Compound & Symmetry & Case & Method & Remark & Result & experimental value \\
\hline
NbMn8Ru3 & P3m1 & - & r²SCAN & - & a-axis length 4.642 angstrom; lattice constant c 7.591 angstrom & - \\
Mg2Sc3MnS8 & R-3m & Na substituting for Mg, 1 in 4 & r²SCAN & - & a-axis length 7.522 angstrom; lattice constant c 18.26 angstrom; mean distance between the dopant and its 4 nearest neighbours 2.576 angstrom; relative variation of the volume per atom 0.932 % & - \\
cubic SnPo & F-43m & - & r²SCAN & - & a-axis length 7.286 angstrom; ρ 5.627 g/cm^3; mean distance to the closest neighbouring atom 3.155 angstrom; shortest interatomic distance 3.155 angstrom & - \\
orthorhombic Pd3Cu3In2 & Pmmm & platinum substitutional on palladium (site 2 of 3), 1/12 substitution & r²SCAN & - & a-axis length 3.971 angstrom; b 3.970 angstrom; lattice constant c 7.578 angstrom; mean distance between the dopant and its 12 nearest neighbours 2.753 angstrom; relative variation of the volume per atom 0.085 % & - \\
monoclinic H2CuSe2O6 & P21/c & silver substitutional on copper, 1/4 substitution & r²SCAN & not the ground state & a-axis length 5.956 angstrom; b 7.411 angstrom; lattice constant c 8.652 angstrom; mean distance between the dopant and its 4 nearest neighbours 2.145 angstrom; relative variation of the volume per atom 3.275 % & - \\
hexagonal La5CuBi3 & P63/mcm & silver substitutional on copper, 1/4 substitution & r²SCAN & - & a-axis length 9.853 angstrom; lattice constant c 6.758 angstrom; mean distance between the dopant and its 8 nearest neighbours 3.118 angstrom; relative variation of the volume per atom 0.401 % & - \\
cubic Nb3Rh & Pm-3n & cobalt substitutional on niobium, 1/24 substitution & r²SCAN & - & a-axis length 5.122 angstrom; mean distance between the dopant and its 14 nearest neighbours 2.940 angstrom; relative variation of the volume per atom -1.531 % & - \\
orthorhombic InAl5P6 & C222 & - & r²SCAN & - & a-axis length 5.543 angstrom; b 16.60 angstrom; lattice constant c 5.543 angstrom & - \\
orthorhombic UCoO4 & Imma & - & GGA-PBEsol & - & a-axis length 6.476 angstrom; b 6.831 angstrom; lattice constant c 6.276 angstrom & a = 6.497, b = 6.952, c = 6.497 Å (on the paper's own axes) \\
cubic KTaO3 & - & sodium substitutional on potassium, 1/8 substitution & r²SCAN & - & a-axis length 3.984 angstrom; mean distance between the dopant and its 12 nearest neighbours 2.798 angstrom; relative variation of the volume per atom -0.429 % & - \\
1T-VSe2 & - & - & rVV10 & - & a-axis length 3.416 angstrom; lattice constant c 6.186 angstrom & a = 3.353, c = 6.101 Å (CdI2 type) \\
tetragonal BaMg8Al4 & I4/mmm & cadmium substitutional on magnesium (10-fold site), 1/32 substitution & r²SCAN & - & a-axis length 10.03 angstrom; lattice constant c 5.777 angstrom; mean distance between the dopant and its 10 nearest neighbours 3.048 angstrom; relative variation of the volume per atom -0.241 % & - \\
ZrPt3S3Se5 & Pm & Cl substituting for S (next to 2 Pt and 1 Zr), 1 in 6 & r²SCAN+D3(BJ) & - & a-axis length 6.227 angstrom; b 3.678 angstrom; lattice constant c 11.48 angstrom; mean distance between the dopant and its 3 nearest neighbours 2.776 angstrom; relative variation of the volume per atom 0.863 % & - \\
CsCl-type NiAl & - & vanadium substitutional on aluminum, 1/16 substitution & r²SCAN & - & a-axis length 2.867 angstrom; mean distance between the dopant and its 8 nearest neighbours 2.462 angstrom; relative variation of the volume per atom 0.397 % & - \\
Zr2AgSe4 & I41/amd & Sb substituting for Ag, 1 in 4 & r²SCAN & - & a-axis length 7.997 angstrom; lattice constant c 11.25 angstrom; mean distance between the dopant and its 4 nearest neighbours 2.729 angstrom; relative variation of the volume per atom 1.999 % & - \\
post-perovskite NaNiF3 & - & - & r²SCAN & not the ground state & a-axis length 3.001 angstrom; b 9.912 angstrom; lattice constant c 7.320 angstrom & a = 3.029, b = 10.053, c = 7.394 Å (293 K, diffraction, on the paper's own axes) \\
monoclinic Sb6S2Se2Te5 & C2/m & arsenic substitutional on selenium, with 25% arsenic & r²SCAN+D3(BJ) & doubtful & a-axis length 21.31 angstrom & - \\
rhombohedral Y2SnC & R-3m & - & r²SCAN & - & a-axis length 3.635 angstrom; lattice constant c 23.57 angstrom; ρ 5.697 g/cm^3; mean distance to the closest neighbouring atom 2.701 angstrom; shortest interatomic distance 2.491 angstrom & - \\
15R-ZnS & R3m & - & r²SCAN & - & a-axis length 3.808 angstrom; lattice constant c 46.72 angstrom; ρ 4.138 g/cm^3; mean distance to the closest neighbouring atom 2.332 angstrom; shortest interatomic distance 2.332 angstrom & a = 3.83, c = 46.88 Å (15R); ZnS (phase not stated): density 4.04 g/cm³ \\
GeNb2SiSb2 & P-4m2 & - & r²SCAN & - & a-axis length 3.691 angstrom; lattice constant c 8.229 angstrom & - \\
monoclinic PtPdNi3 & C2/m & silver substitutional on palladium, 1/6 substitution & r²SCAN & - & a-axis length 8.470 angstrom; b 2.657 angstrom; lattice constant c 11.44 angstrom; mean distance between the dopant and its 12 nearest neighbours 2.713 angstrom; relative variation of the volume per atom 0.570 % & - \\
tetragonal Ni2AuCu & P4mm & palladium substitutional on nickel (12-fold site), 1/16 substitution & r²SCAN & - & a-axis length 2.772 angstrom; lattice constant c 6.624 angstrom; mean distance between the dopant and its 12 nearest neighbours 2.606 angstrom; relative variation of the volume per atom 1.176 % & - \\
tetragonal In2Ga3N5 & I-4m2 & oxygen substitutional on nitrogen (site 2 of 3), 1/25 substitution & r²SCAN & - & a-axis length 3.312 angstrom; lattice constant c 23.73 angstrom; mean distance between the dopant and its 4 nearest neighbours 2.123 angstrom; relative variation of the volume per atom 0.573 % & - \\
monoclinic In4AlP3As2 & Cm & germanium substitutional on arsenic, 1/6 substitution & r²SCAN & - & a-axis length 7.219 angstrom; b 20.89 angstrom; lattice constant c 4.150 angstrom; mean distance between the dopant and its 4 nearest neighbours 2.558 angstrom; relative variation of the volume per atom 0.164 % & - \\
tetragonal Ca4BiTe2Br & I4/mmm & - & r²SCAN & - & a-axis length 6.340 angstrom; lattice constant c 12.86 angstrom & - \\
tetragonal In12GaSn3 & P4/mmm & - & r²SCAN & - & a-axis length 4.878 angstrom; lattice constant c 17.45 angstrom & - \\
monoclinic PdGeSe3 & C2/m & chlorine substitutional on selenium (site 1 of 3), 1/18 substitution & r²SCAN+rVV10 & - & a-axis length 14.71 angstrom; b 3.650 angstrom; lattice constant c 9.451 angstrom; mean distance between the dopant and its 2 nearest neighbours 2.413 angstrom; relative variation of the volume per atom -0.111 % & - \\
chalcopyrite ZnSnP2 & I-42d & tungsten substitutional on tin, 1/8 substitution & r²SCAN & - & a-axis length 5.637 angstrom; lattice constant c 11.26 angstrom; mean distance between the dopant and its 4 nearest neighbours 2.368 angstrom; relative variation of the volume per atom -1.114 % & - \\
orthorhombic BaZn2Si2O7 & Cmcm & mercury substitutional on zinc, with 12.5% mercury & HSE & - & a-axis length 13.07 angstrom; b 7.931 angstrom; lattice constant c 6.669 angstrom; mean distance between the dopant and its 4 nearest neighbours 2.210 angstrom; relative variation of the volume per atom 1.816 % & - \\
rhombohedral Na3TeF & R-3m & arsenic substitutional on tellurium, 1/7 substitution & r²SCAN & - & a-axis length 6.565 angstrom; lattice constant c 8.045 angstrom; mean distance between the dopant and its 12 nearest neighbours 3.251 angstrom; relative variation of the volume per atom -0.957 % & - \\
orthorhombic MgHOF & Pnma & - & HSE & - & a-axis length 10.11 angstrom; b 3.087 angstrom; lattice constant c 4.648 angstrom & a = 10.13, b = 3.072, c = 4.676 Å (diffraction, on the paper's own axes) \\
rhombohedral In5N3P2 & R3m & - & r²SCAN & - & a-axis length 3.767 angstrom; lattice constant c 47.03 angstrom & - \\